Calculated properties

compound; symmetry; case; expt.; functional; remark; result
rhombohedral Mg2Ir4GaSb; R-3m; neutral antisite Mg on the Sb sublattice, 32-atom cell, from the pure elements; -; PET-OMat-S (machine-learned potential); -; defect formation energy -1.55 eV
RhCuAl4; I422; (100) surface, 6.0 Å film; -; DFT (PBE); -; work function φ 4.10 eV
monoclinic SnSi3O8; P2; -; -; DFT (PBEsol); -; "transverse wave speed c_T in a polycrystalline solid 5.358 km s⁻¹; elastic Debye temperature θ_D 862.8 K"
cubic SnGe; F-43m; -; -; PW91; -; V/N 30.5 Å³/atom
tetragonal Si2CGe (110); I-42d; 5.3 Å film; -; DFT (r2SCAN); -; "mean NN distance 1.970 angstrom; film thickness t from the outermost nuclear positions 4.757 angstrom; minimum interatomic distance 1.786 angstrom"
gallium arsenide (110); -; 6.1 Å film; ionisation energy = 5.49 eV ((110) face, photothreshold); PBE+D3(BJ); -; ionization potential (IP) 5.01 eV
trigonal HfTi2C3 (10-10); P-3m1; 8.2 Å film; -; DFT (PBE); -; surface energy per unit area 3.98 J m⁻²
rhombohedral ZrWC2; R-3m; neutral O interstitial, 28-atom cell, from the pure elements; -; RPBE; doubtful: it includes the strain energy of another functional's geometry; defect formation energy 2.95 eV
orthorhombic TaAlB4; Pmmm; -; -; DFT (PBEsol); -; mean density of states in a window of roughly ±0.4 eV centred on E_F 0.199 states/eV per atom
trigonal YAl2Si2; P-3m1; -; volume = 20.06 Å³/atom (diffraction); DFT (PBEsol); -; V/N 19.6 Å³/atom
cubic tantalum carbide; -; neutral missing C atom, 32-atom cell, C-rich; -; LAK; doubtful: it includes the strain energy of another functional's geometry; defect formation energy 0.56 eV
W3MoTe8; Pm; -; -; r2SCAN+rVV10; doubtful: it includes the strain energy of another functional's geometry; ΔE_f -0.14 eV per atom
monoclinic CoAl7 (110); P2/m; 4.8 Å film; -; MEAM (force field); -; surface energy per unit area 0.64 J m⁻²
CsCl-type MgSc; -; Cu-on-Mg substitution, 1 in 16; -; DFT (PBEsol); -; mean density of states in a window of roughly ±0.4 eV centred on E_F 1.099 states/eV per atom
trigonal Mg2CdZnO4; P3m1; neutral missing Zn atom, 32-atom cell; -; DFT (PBE); -; "total spin moment m_s of the cell 1.999 Bohr magnetons; maximum atom-resolved spin moment 0.359 Bohr magnetons"
tetragonal CeB2C2; P4/mbm; -; -; SevenNet-0 (machine-learned potential); -; ΔE_f -0.51 eV per atom
orthorhombic In4AsN2Sb; Pmm2; -; -; DFT (LDA); -; mean density of states in a window of roughly ±0.4 eV centred on E_F 0.243 states/eV per atom
HgZnBiBr; P3m1; (11-20) surface, 7.0 Å film; -; DFT (PBEsol); doubtful: it includes the strain energy of another functional's geometry; surface energy per unit area 0.19 J m⁻²
hexagonal Ge3Si3N8; P-6; Sb-on-Ge substitution, 1 in 6; -; DFT (LDA); doubtful; "total spin moment m_s of the cell 0.475 Bohr magnetons; maximum atom-resolved spin moment 0.094 Bohr magnetons"
copper (110); -; 7.5 Å film; -; DFT (PBE); doubtful; mean density of states in a window of roughly ±0.2 eV centred on E_F 0.343 states/eV per atom
monoclinic AlInGaAs3; Cc; -; -; DFT (PBEsol); -; electron band mass 0.04 m_0
Ta2PdSe6; C2/m; -; -; DFT (PBE); -; DOS at E_F 0.188 states/eV per atom
calcium chloride; -; (111) slab, about 8 Å thick, with F for the outermost Cl; -; DFT (PBE); -; ionization potential (IP) 6.18 eV
tetragonal Pb4SnSe5 (100); I4/mmm; 4.3 Å film; -; r2SCAN+rVV10; -; ionization potential (IP) 4.82 eV
rhombohedral W2Si3C5; R3m; In-on-Si substitution (site 2 of 3), 1 in 12; -; BLYP; -; mean density of states in a window of roughly ±0.4 eV centred on E_F 0.304 states/eV per atom
Ti2V2GeSi7; C2; Cu substituting for Si (next to 5 Si, 3 Ti and 2 V), 7.14% Cu; -; DFT (PBE); -; "cell length a 8.504 angstrom; lattice constant b 8.170 angstrom; c-axis length 4.755 angstrom; mean dopant–neighbour distance over the 10 closest atoms 2.616 angstrom; relative change in volume per atom 0.524 %"
cubic BaCl2; Fm-3m; (111) surface, 12.5 Å film; -; DFT (r2SCAN); -; ionization potential (IP) 7.44 eV
hexagonal CaMg2S3O12; P63/m; -; -; DFT (PBE); -; "cell length a 8.540 angstrom; c-axis length 7.413 angstrom"
WS2; P63/mmc; sheet, 2 layers; -; MS2; doubtful: it includes the strain energy of another functional's geometry; cleavage energy -0.07 J m⁻²
orthorhombic TaNbP2; Pmm2; -; -; PET-OMAD-S (machine-learned potential); -; lowest ω_opt(Γ) (< 0 if imaginary) 72.78 cm⁻¹
TaMoS2Se2; R3m; Sb substituting for Se (next to 3 Mo), 1 in 8; -; rev-vdW-DF2; doubtful; mean density of states in a window of roughly ±0.4 eV centred on E_F 0.484 states/eV per atom
Bi2Sb4Se6Te3; C2/m; -; -; PET-OMat-S+D3(BJ) (machine-learned potential); -; V/N 28.8 Å³/atom